First-principles data

Task: estimate the PET-OMAD-S (machine-learned potential) result for Al2NP (space group R3m) (+0.5% uniaxial strain along [1-100]).
Answer: volume 15.0 A^3/atom

Task: estimate the CHGNet 0.3.0 (machine-learned potential) result for NbFeCoSi (space group F-43m, cubic).
Answer: volume 12.6 A^3/atom

Task: estimate the CHGNet 0.3.0 (machine-learned potential) result for GaAlN2 (space group Cm, monoclinic).
Answer: volume 11.1 A^3/atom

Task: estimate the PBEsol result for SnGe3Si2N8 (space group Pm) (-1.6% uniaxial strain along [010]).
Answer: volume 12.2 A^3/atom

Q: What does PBE give for PdNi (space group P-6m2) (-1.5% biaxial strain in the (10-10) plane)?
A: The volume is 13.2 A^3/atom.

When MoN (P63mc) is measured, the volume is 10.01 Å³/atom (diffraction).
Task: estimate the AM05 result for WC-type MoN.
Answer: volume 9.9 A^3/atom

Q: What does SevenNet-l3i5 (machine-learned potential) give for WSi2C3 (space group P3m1, trigonal)?
A: The volume is 11.2 A^3/atom.

Measurements on ZnO (P63mc) find a volume of 11.90 Å³/atom (293 K, diffraction).
Task: estimate the LDA result for zincite (ZnO).
Answer: volume 11.4 A^3/atom

Q: What does PET-OMAD-S (machine-learned potential) give for Mg2GeSiN4 (space group Pc) (-1% uniaxial strain along [100])?
A: The volume is 11.2 A^3/atom.

Q: What does r2SCAN give for W2CSi (space group R-3m)?
A: The volume is 12.5 A^3/atom.

Task: estimate the GFN1-xTB (tight binding) result for TaSi4CGe4 (space group Imm2, orthorhombic).
Answer: volume 19.8 A^3/atom

Task: estimate the optB88-vdW result for SnGe7 (space group Amm2, orthorhombic) (-1% uniaxial deformation along [100]).
Answer: volume 25.9 A^3/atom